{"formula": "rhombohedral perovskite lanthanum aluminate", "xc": "hybrid DFT (HSE06)", "calculated band gap [eV]": 5.50, "experimental value": "band gap 5.6 eV (single crystal, optical measurement)"}
{"formula": "Na6CTe", "sg": "Pmmm", "xc": "DFT-PBEsol", "formation energy [eV/atom]": 0.26}
{"formula": "cubic intermetallic CaPb₃", "sg": "Pm3̄m, #221", "case": "same cell size and shape as LaPb₃", "xc": "DFT-PBEsol", "bulk modulus [GPa]": 42}
{"formula": "orthorhombic silver copper mercury iodide (AgCuHgI₄)", "sg": "P222, #16", "case": "(100) plane strained biaxially by +2.4%, remaining dimensions unchanged", "xc": "GFN1-xTB (tight binding)", "lowest optical phonon at the zone centre (negative if imaginary) [cm⁻¹]": 42.93}
{"formula": "orthorhombic TiSO₅", "sg": "Pnma, #62", "case": "(001) in-plane biaxial strain of -0.8%", "xc": "PET-OMAD-S (machine-learned potential)", "energy relative to the unstrained cell [meV/atom]": 0.981, "mean in-plane stress, positive in tension [GPa]": -1.448}
{"formula": "monoclinic intermetallic Ni₂AuAg", "sg": "C2/m, #12", "case": "ferromagnetic order", "xc": "DFT-PBE", "net magnetic moment [μB/atom]": 0.20}
{"formula": "trigonal indium gallium aluminum nitride (In₃GaAl₂N₆)", "sg": "P3m1, #156", "case": "(101̄0) in-plane biaxial strain of +0.5%", "xc": "DFT (r2SCAN)", "volume [Å³/atom]": 13.2}
{"formula": "trigonal NbSbBr", "sg": "P3m1, #156", "case": "(0001) in-plane biaxial strain of +0.5%", "xc": "vdW-DF-cx", "density of states within about 0.2 eV of the Fermi level [states/eV per atom]": 0.748, "mean Fermi velocity [10⁵ m/s]": 3.341, "energy relative to the unstrained cell [meV/atom]": 0.711, "mean in-plane stress, positive in tension [GPa]": 0.705}